* Au2SnBi in P-6m2, P-6m2 order with 100% unlike pairs: r2SCAN+D3(BJ) DOS within ~0.4 eV of E$_F$ 0.394 states/eV per atom
* ordered Cd$_{0.25}$Hg$_{0.75}$Te in I$\bar{4}$2m, +2% (100) biaxial strain: PBEsol energy difference ΔE with respect to the unstrained lattice 3.054 meV/atom, mean in-plane stress (negative in compression) 0.723 GPa
* L12 VPt$_3$, +3% (001) biaxial strain: r2SCAN-L (remark: doubtful) avg. Fermi velocity v$_F$ 2.432 10⁵ m/s
* Ga$_2$In$_5$As$_2$Sb$_5$ in R3m, at a pressure of 0.5 GPa: MS-B86bl calculated bandgap energy 0.00 eV
* MnCo$_2$B$_4$ in Immm, spin spiral with a rotation angle of 90°: PBEsol magnetization M 0.00 μ_B/atom
* Ag$_5$Si in C2/m: r2SCAN V/N 16.9 A^3/atom
* Al4BP5 in I-4m2, on the lattice of Ga4BP5: r2SCAN compression modulus 105 GPa
* V$_3$MnGa$_2$C$_2$ in P$\bar{6}$m2: PBEsol V/N 11.5 A^3/atom
* α-Al$_4$SiC$_4$, -2% (0001) biaxial strain: HSE06 calculated minimum direct band gap 2.712 eV, reciprocal of the direction-averaged inverse hole effective mass 0.978 m0, energy difference ΔE with respect to the unstrained lattice 14.56 meV/atom, mean in-plane stress (negative in compression) -10.91 GPa [measured: unstrained Al4SiC4 (hexagonal wurtzite-type Al4SiC4, P63mc): smallest direct gap 3.2 eV (phase modulated spectroscopic ellipsometry)]
* NiTa$_2$Br$_{12}$ in P$\bar{1}$: rVV10 magnetization M 0.13 μ_B/atom
* Cu3Al2InSe6 in C2: LDA calculated bandgap energy 0.44 eV
* Mn2Pd3Ni5 in P4/mmm: MACE-MPA-0 (machine-learned potential) lowest Γ-point phonon frequency excluding acoustic modes (imaginary reported as negative) 60.33 cm⁻¹
* Ag$_3$Sn$_2$ in C2/m: HSE12s V/N 22.0 A^3/atom
* V$_4$Ta$_5$ in I4/mmm: r2SCAN V/N 16.0 A^3/atom
* LiLu$_2$NbO$_6$ in P2$_1$/c: PBEsol V/N 11.4 A^3/atom
* FeCoPd$_6$ in P4/mmm, -1.5% (001) biaxial strain: HSE03 magnetization M 0.98 μ_B/atom
* MgAg$_2$SnS$_4$ in I222: PET-OMAD-S (machine-learned potential) compression modulus 30 GPa
* V2CrB6 in P6/mmm: LDA DOS within ~0.2 eV of E$_F$ 0.433 states/eV per atom, max. atomic spin moment m$_s$ 0.000 μB
* Ge7S2SeTe4 in R3m, -0.8% biaxial strain in the (0001) plane: r2SCAN lattice strain Δd/d$_0$ of the (0001) planes 1.244 %
* Ag2CO3 in P21/m, +1.5% uniaxial strain along [100]: r2SCAN (remark: doubtful) reciprocal of the direction-averaged inverse hole effective mass 1.143 m0
* K2LiGaF6 in Fm-3m: PBEsol conduction-band effective mass 0.66 m0
* MgZnBiSbN$_4$ in Pc, -1% (001) biaxial strain: r2SCAN calculated minimum direct band gap 1.735 eV
* Ni3Sn in P63/mmc: RPA@r2SCAN formation enthalpy -0.19 eV per atom [measured: formation enthalpy -24.6 kcal/mol (MgCd3 type, 298 K)]
* Sr2Ag2TiSe5 in C2/m: optPBE-vdW DOS within ~0.2 eV of E$_F$ 0.111 states/eV per atom
* ordered In$_{0.5}$Ga$_{0.5}$As in P3m1: r2SCAN V/N 25.6 A^3/atom
* YCdAl$_4$ in F$\bar{4}$3m: MS2 (remark: doubtful: it includes the strain energy of another functional's geometry) formation enthalpy -0.17 eV per atom
* RbTlHg$_2$Sb$_2$ in P$\bar{3}$m1: r2SCAN C$_{44}$ 11.56 GPa, Hill-averaged Poisson ratio 0.288, longitudinal acoustic velocity (polycrystalline average) 2.403 km/s, transverse elastic wave velocity in the polycrystal 1.311 km/s, Debye characteristic temperature from elastic data 133.3 K
* AgCu3 in P4/nmm: rSCAN DOS within ~0.2 eV of E$_F$ 0.284 states/eV per atom
* Hf3WSi2C6 in P3m1: PBEsol V/N 13.4 A^3/atom
* C$_{13}$H$_{10}$N$_4$Te$_5$ in C2: r2SCAN+D3(BJ) (remark: doubtful) conduction-band effective mass 3.86 m0
* CrIr$_2$Rh in P4/mmm: revTPSS magnetization M 0.32 μ_B/atom
* Mg$_2$ScVO$_6$ in R3: SevenNet-l3i5 (machine-learned potential) (remark: without LO-TO splitting) ω$_{max}$(Γ) 695 cm⁻¹